compound & symmetry & case & method & remark & cell volume per atom [A^3/atom] & expt. \\
\hline
TiTaSi4 & P21/m & +1% biaxial strain in the (001) plane & PET-OMAD-S (machine-learned potential) & - & 14.4 & - \\
In₃AlO₆ & R3, No. 146 & (101̄0)-plane biaxial strain: -2% & SevenNet-0 (machine-learned potential) & - & 11.8 & - \\
Sr2HfPbO6 & P4/mmm & at 6 GPa & PBEsol & - & 13.9 & - \\
Ga₃InO₆ & Cm, No. 8 & - & PBE+D3(BJ) & - & 11.7 & - \\
WNb₃Se₇Te & P3m1, No. 156 & (0001)-plane biaxial strain: +0.75% & r²SCAN+D3(BJ) & - & 22.6 & - \\
HfTiSn₂O₈ & P3m1, No. 156 & uniaxial strain ε = +1% along [0001] & PBE & - & 28.6 & - \\
tsumoite (bismuth monotelluride) & - & (0001)-plane biaxial strain: +1.6% & PBE+D3(BJ) & - & 34.2 & unstrained BiTe (P-3m1): volume = 33.94 Å³/atom (diffraction) \\
CoNi2Pt & P2/m & - & EAM (force field) & - & 11.6 & - \\
Hg2V2OF6 & I41/amd & - & PBE+U & - & 14.8 & - \\
sulfur & P3₁21, No. 152 & - & PBE & doubtful & 32.3 & S (Fddd): volume = 26.15 Å³/atom (293 K, diffraction) \\
Co₅ZnO₈ & F4̄3m, No. 216 & - & PBE+U & - & 9.6 & - \\
K₂Hg₃Sn₂S₈ & C2, No. 5 & - & r²SCAN+D3(BJ) & - & 27.3 & K2Hg3Sn2S8 (Aea2): volume = 27.20 Å³/atom (293 K, diffraction) \\
MnFe2Ir4Ni5 & Pmmm & - & PET-OMat-S (machine-learned potential) & - & 12.4 & - \\
ZnSn₃O₄ & P4mm, No. 99 & under 1.5 GPa & PBE+D3(BJ)+U & - & 16.3 & - \\
2H-molybdenum ditelluride & P6₃/mmc, No. 194 & (0001)-plane biaxial strain: +0.75% & optB88-vdW & - & 26.8 & unstrained MoTe2 (P63/mmc): volume = 24.96 Å³/atom (diffraction) \\
manganese phosphorus trisulfide & C2/m, No. 12 & - & LDA & - & 18.7 & - \\